DFT results

As measured, HfO2 (P21/c) has a band gap of 5.9 eV. DFT-HSE06 gives cubic HfO2 in Fm-3m a calculated band gap of 5.41 eV.
Experimentally, CsI (Pm-3m) has a band gap of 6.2 eV. DFT-PBEsol predicts that CsCl-type CsI in Pm-3m has a calculated band gap of 3.84 eV.
r²SCAN+rVV10 gives BaTe3 in P-421m a calculated band gap of 1.10 eV.
DFT-HSE06 gives orthorhombic LiAlS2 in Pmc21 a calculated band gap of 4.39 eV.
As measured, AgF2 (alpha-AgF2, Pbca) has a band gap of 2.2 eV (ceramic, spectroscopic ellipsometry). DFT-HSE06 gives tetragonal AgF2 in P41212 a calculated band gap of 2.66 eV.
DFT-HSE06 predicts that trigonal RbNaCdSe2 in P3m1 has a calculated band gap of 1.64 eV.
DFT-PBE predicts that cubic Sc3In in Pm-3m has a calculated band gap of 0.00 eV.
GW (G0W0@HSE06) gives LiCaAs in Pnma (start: HSE06) a calculated band gap of 2.39 eV.
r²SCAN+rVV10 gives RbEuS2 in R-3m a calculated band gap of 0.00 eV.
DFT-PBE predicts that tetragonal Hf3IrPt2Sn3 in I-4m2 has a calculated band gap of 0.00 eV.
DFT-r2SCAN gives trigonal Hg9Te5 in P3m1 a calculated band gap of 0.00 eV.
DFT-HSE06 gives orthorhombic BiCuI4 in Imma a calculated band gap of 1.81 eV.
DFT-HSE06 predicts that monoclinic CrF2 in P21/c has a calculated band gap of 3.99 eV.
DFT-r2SCAN predicts that monoclinic CaLu2Ag2S5 in Cm has a calculated band gap of 2.01 eV.
DFT-HSE06 predicts that rhombohedral YBr3 in R-3 has a calculated band gap of 5.08 eV.
DFT-PBE gives orthorhombic Zn3PI3 in C2221 a calculated band gap of 1.90 eV.
DFT-HSE06 gives orthorhombic YCuGeS3 in Cmcm a calculated band gap of 1.82 eV.
r²SCAN+U predicts that rhombohedral Li3CrF6 in R3 has a calculated band gap of 4.24 eV.
DFT-r2SCAN gives AgIr(PO4)2 in C2/m a calculated band gap of 0.00 eV.
an optimally tuned hybrid predicts that rhombohedral (H3O)2NaAl3F12 in R-3m has a calculated band gap of 13.64 eV.
DFT-PBE predicts that tetragonal Mn4Pt4N in P4/mmm has a calculated band gap of 0.00 eV.
DFT-HSE06 gives triclinic Pd2I5Br in P-1 a calculated band gap of 0.28 eV.
DFT-r2SCAN gives orthorhombic Mg2NI in Pna21 a calculated band gap of 2.65 eV.
DFT-HSE06 gives tetragonal LiSi in I41/a a calculated band gap of 0.20 eV.